According to HSE06+D3(BJ), monoclinic C3H6N6O5 (space group P21/c, #14) has a volume of 9.7 Å³ per atom. When it is measured, the volume is 9.64 Å³/atom (173 K, diffraction).

According to PET-OMat-S (machine-learned potential), Fe3Ir4Si (space group I4/mmm) (remark: not the ground state) has a shear modulus (Hill average) of 58.61 GPa, a Young's modulus (Hill average) of 156.3 GPa, an elastic constant C11 of 199.7 GPa, an elastic constant C12 of 109.0 GPa, an elastic constant C13 of 190.6 GPa and an elastic constant C33 of 276.5 GPa.

At the r2SCAN+SOC level, NaCl-type YC shows a formation energy of -0.15 eV per atom.

At the DFT-PBEsol level, orthorhombic TaMg3O4 (space group Cmmm, #65) shows a volume of 9.8 Å³ per atom.

According to DFT-PBEsol, Nb6Cr (space group C2/m) has a density of states within about 0.2 eV of the Fermi level of 1.258 states/eV per atom.

At the r2SCAN+D3(BJ)-ATM level, tetragonal Ga2CuPtSr (space group P4/nmm, #129) (remark: doubtful) shows a density of states within about 0.2 eV of the Fermi level of 0.468 states/eV per atom.

According to DFT-PBEsol, K2MgCl2I2 (space group I4/mmm) (at 1.5 GPa) has a median energy of the optical transitions of 7.880 eV.

According to DFT-PBEsol, CsKGe2As2 (space group P3m1) (remark: doubtful: the gap is so narrow that the bands may be inverted) has a mean electron effective mass of 0.32 electron masses.

According to vdW-DF3-opt2, CuAu-type IrNb (-1.6% biaxial strain in the (100) plane) has a volume of 15.5 Å³ per atom. As measured, unstrained IrNb (P4/mmm) has a volume of 15.67 Å³/atom (diffraction).

According to DFT-PBEsol, MoFeGaC (space group P-3m1) has a density of states within about 0.2 eV of the Fermi level of 0.618 states/eV per atom, a spin polarisation near the Fermi level of -52.64 %, a shear modulus (Hill average) of 90.30 GPa, a Young's modulus (Hill average) of 236.1 GPa, an elastic constant C11 of 296.8 GPa and an elastic constant C12 of 127.2 GPa.

According to DFT (LDA), monoclinic AgKCl3 (space group C2/c, #15) (remark: doubtful: it includes the strain energy of another functional's geometry) has an energy relative to the R-3c structure of 53.12 meV/atom.

According to DFT-HSE06, orthorhombic Ni4ZrHf2Ge2Si2 (space group Immm, #71) has a calculated band gap of 0.00 eV.

At the DFT-PBEsol level, tetragonal ZnIr2Co (space group P4mm, #99) shows a volume of 12.9 Å³ per atom.

According to DFT (LDA), trigonal CuNiCo (space group P3m1, #156) (at 4 GPa) has a density of states within about 0.2 eV of the Fermi level of 1.008 states/eV per atom, a mean Fermi velocity of 3.081 10⁵ m/s, a spin polarisation near the Fermi level of -62.73 %, a largest spin moment on one atom of 1.450 μB, a magnetocrystalline anisotropy (positive for an easy axis) of 0.042 meV/atom and a magnetocrystalline anisotropy per volume (positive for an easy axis) of 0.658 MJ/m³.

At the DFT-r2SCAN level, trigonal Au3PdCsC6N6 (space group P312, #149) (remark: doubtful) shows a formation energy of 0.26 eV per atom.

According to PET-OMat-S (machine-learned potential), AuAg (space group R-3m) has a shear modulus (Hill average) of 18.52 GPa, a Young's modulus (Hill average) of 52.57 GPa, an energy relative to the I41/amd structure of 24.12 meV/atom, a Poisson's ratio (Hill average) of 0.419, a longitudinal speed of sound in a polycrystal of 3.068 km/s and a transverse speed of sound in a polycrystal of 1.142 km/s.

According to MEAM (force field), Pt2Mo-type Ni2V (+3.6% biaxial strain in the (001) plane) (remark: doubtful: it relaxed to a cell whose proportions differ from the given one's by over 8%) has an energy relative to the unstrained cell of 34.08 meV/atom and a mean in-plane stress, positive in tension of 11.74 GPa.

According to r2SCAN0, monoclinic C7H12Cl6N6O6 (space group C2, #5) (at 2 GPa) has a calculated band gap of 6.28 eV.

According to DFT-r2SCAN, orthorhombic Al2Co (space group Fddd, #70) (on the lattice of CoCd2) has a mean distance to the nearest neighbour of 2.619 Å and a mean distance from the Al site to its 15 nearest neighbours of 3.196 Å.

At the DFT-HSE06 level, rhombohedral ZnHgSTe (space group R3m, #160) shows a formation energy of -0.46 eV per atom.

According to GLLB-SC, orthorhombic GeH3Cl (space group Cmc21, #36) (at 4 GPa) has a mean electron effective mass of 0.54 electron masses.

At the DFT-r2SCAN level, tetragonal Ga2ZnMgBa (space group I-4m2, #119) shows a lattice constant a of 4.580 Å, a lattice constant c of 11.29 Å, a density of 5.137 g/cm³ and a mean distance to the nearest neighbour of 2.846 Å.

At the HISS level, tetragonal WZr8 (space group I4/mmm, #139) shows a calculated band gap of 0.00 eV.

According to HSE06+D3, monoclinic C6H6S6 (space group P21/c, #14) (at 6 GPa) has a lattice constant a of 7.527 Å, a lattice constant b of 5.684 Å, a lattice constant c of 9.318 Å, a density of 2.296 g/cm³, a mean distance to the nearest neighbour of 1.304 Å and a shortest distance from C to its first shell of neighbours of 1.081 Å. In experiments on C6H6S6 (P21/c), a = 8.111, b = 6.146, c = 10.242 Å (293 K, X-ray diffraction, on the paper's own axes).